Calculated properties

r²SCAN predicts that RhPtNiAl3 (space group P4mm) has a volume of 13 Å^3/atom.

PET-OMAD-S (machine-learned potential) gives L12 Pt3Zn (space group Pm-3m) a volume of 15 Å^3/atom. When it is measured, the volume is 14.75 Å³/atom (diffraction).

GGA-PBEsol predicts that Zr3TiN4 (space group Cmmm) has a volume of 11 Å^3/atom.

PET-MAD-S 1.6 (machine-learned potential) gives TaNb2 (space group Fd-3m) a volume of 18 Å^3/atom.

GGA-PBEsol gives rutile MgF2 (space group P42/mnm) (under 6 GPa pressure) a volume of 10 Å^3/atom. When MgF2 (P42/mnm) at ambient pressure is measured, the volume is 10.87 Å³/atom (diffraction).

GGA-PBEsol predicts that rock-salt YS (space group Fm-3m) (+1.6% biaxial strain in the (001) plane) has a volume of 21 Å^3/atom. In the lab, unstrained YS (Fm-3m) shows a volume of 20.65 Å³/atom (diffraction).

WC predicts that blue gold (AuIn2) has a volume of 24 Å^3/atom. Experiment gives it a volume of 22.91 Å³/atom (diffraction).

GGA-PBE gives GaAl2P2As (space group I-4m2) a volume of 22 Å^3/atom.

LAK predicts that NaNSiO (space group R3m) has a volume of 16 Å^3/atom.

GGA-PBEsol predicts that PtRuAgAl (space group F-43m) has a volume of 15 Å^3/atom.

GGA-PBEsol gives InAlP2 (space group P-4m2) a volume of 23 Å^3/atom.

PET-OMat-S+D3(BJ) (machine-learned potential) predicts that GaAlO3 (space group R3m) (+0.5% biaxial strain parallel to (0001)) has a volume of 10 Å^3/atom.

DFT-LDA gives NaFeAs (space group P4/nmm) a volume of 16 Å^3/atom.

revTPSS gives NaI (space group Fm-3m) a volume of 34 Å^3/atom. In the lab, it shows a volume of 33.90 Å³/atom (diffraction).

GGA-PBE gives rocksalt LaSe (space group Fm-3m) a volume of 28 Å^3/atom. In experiments on it, the volume is 27.65 Å³/atom (diffraction).

r²SCAN predicts that NaLiSe (space group F-43m) has a volume of 22 Å^3/atom.

DFT-LDA gives rutile GeO2 (space group P42/mnm) (+1.5% biaxial strain parallel to (100)) a volume of 9 Å^3/atom. In experiments on unstrained GeO2 (P42/mnm), the volume is 9.21 Å³/atom (diffraction).

BKS (force field) predicts that α-quartz SiO2 (space group P3121) (+2.4% uniaxial strain along [0001]) has a volume of 13 Å^3/atom. When unstrained SiO2 (P3221) is measured, the volume is 12.58 Å³/atom (298 K, diffraction).

PBEsol+D3 gives CdZnSe2 (space group P-4m2) a volume of 24 Å^3/atom.

DFT-LDA gives MgNiP (space group F-43m) a volume of 14 Å^3/atom.

PBE+D3(BJ) gives Hg4TeSe3 (space group P-43m) a volume of 31 Å^3/atom.

r²SCAN gives Ti2AlC MAX phase a volume of 14 Å^3/atom.

PET-OMAD-S+D3(BJ) (machine-learned potential) gives CdCl2-type CdBr2 (space group R-3m) (under 4 GPa pressure) a volume of 24 Å^3/atom.

r²SCAN gives TiN (under uniaxial strain of +1% in the [111] direction) a volume of 10 Å^3/atom. As measured, unstrained TiN (Fm-3m) has a volume of 9.49 Å³/atom (diffraction).